Calculated properties

RbO in Immm, on the lattice of CsO by HSE06@PBE -> theoretical band gap 3.22 eV
hafnium molybdenum silicide Hf3MoSi2 in Cmmm by mBEEF (remark: doubtful: it includes the strain energy of another functional's geometry) -> formation energy -0.44 eV/atom
intermetallic Eu2Cu2In in Immm by HSE06 -> theoretical band gap 0.00 eV
Ca2SiGe3O10 in P-1 by rigid-ion Morse (force field) -> transverse speed of sound in a polycrystal 2.842 km/s, elastic Debye temperature 420.6 K
NbCuNi6 in Cmmm, -2% biaxial strain in the (001) plane by PBEsol (remark: without LO-TO splitting) -> highest zone-center phonon 301 cm-1
Hf3TiCN3 in I4mm by MS1 -> density of states within about 0.2 eV of the Fermi level 0.283 states/eV per atom
ZrTi5N6 in P-3m1 by PET-OMAD-S (machine-learned potential) -> formation energy -1.94 eV/atom
CsKRbBiF6 in R3 by r2SCAN+D3(BJ)-ATM -> electron effective mass 2.11 m_e
intermetallic Ta5Cr in C2/m, uniaxially strained by -2% along [001] by r2SCAN -> lattice constant a 10.33 Å, lattice constant b 3.222 Å, lattice constant c 6.397 Å, density 15.68 g/cm³, mean distance to the nearest neighbour 2.724 Å, shortest distance from Ta to its first shell of neighbours 2.691 Å
bismuth orthoniobate (BiNbO4) in Cmc2_1, uniaxially strained by +2.25% along [010] by PBEsol -> volume 14.0 Å³/atom [lab value: unstrained BiNbO4 (P-1): volume 13.55 Å³/atom (diffraction)]
intermetallic AlCu in P2_1/m by HSE06 -> density of states within about 0.4 eV of the Fermi level 0.216 states/eV per atom
Ca4Ta2O9 in P63/m by r2SCAN -> theoretical smallest direct gap 5.203 eV